Calculated properties

According to PBE, C2Hf3 (P63/mmc) (remark: doubtful) has a density of states within about 0.2 eV of the Fermi level of 0.231 states/eV per atom.
At the PBE level, Fe2B (diiron boride) (I4/mcm) shows a density of states within about 0.2 eV of the Fermi level of 0.663 states/eV per atom, a spin polarisation near the Fermi level of -23.82 % and a largest spin moment on one atom of 2.143 μB. Experiment gives it an ordered moment of 1.9 μB (tetragonal CuAl2-type, for Fe).
At the PBEsol level, AuIn2 (P-3m1) shows a density of states within about 0.2 eV of the Fermi level of 0.354 states/eV per atom, a mean Fermi velocity of 11.24 10⁵ m/s, a shear modulus (Hill average) of 14.19 GPa, a Young's modulus (Hill average) of 39.11 GPa, an elastic constant C11 of 58.14 GPa and an elastic constant C12 of 38.56 GPa.
At the LDA level, a two-dimensional crystal of SSeTi (on the lattice of MoSSe) shows a density of states within about 0.2 eV of the Fermi level of 0.382 states/eV per atom.
At the LDA level, AsCu2PPb (P4mm) (at 8 GPa) shows a density of states within about 0.2 eV of the Fermi level of 0.324 states/eV per atom.
At the PBEsol level, Cu2NiSn (Cmcm) (-1% biaxial strain in the (001) plane) shows a density of states within about 0.2 eV of the Fermi level of 0.443 states/eV per atom.
According to SCAN, hexagonal Co2Ge (P63/mmc) has a density of states within about 0.2 eV of the Fermi level of 0.863 states/eV per atom.
At the PBE level, simple cubic bismuth (Pm-3m) shows a density of states within about 0.2 eV of the Fermi level of 0.572 states/eV per atom and a mean Fermi velocity of 16.64 10⁵ m/s.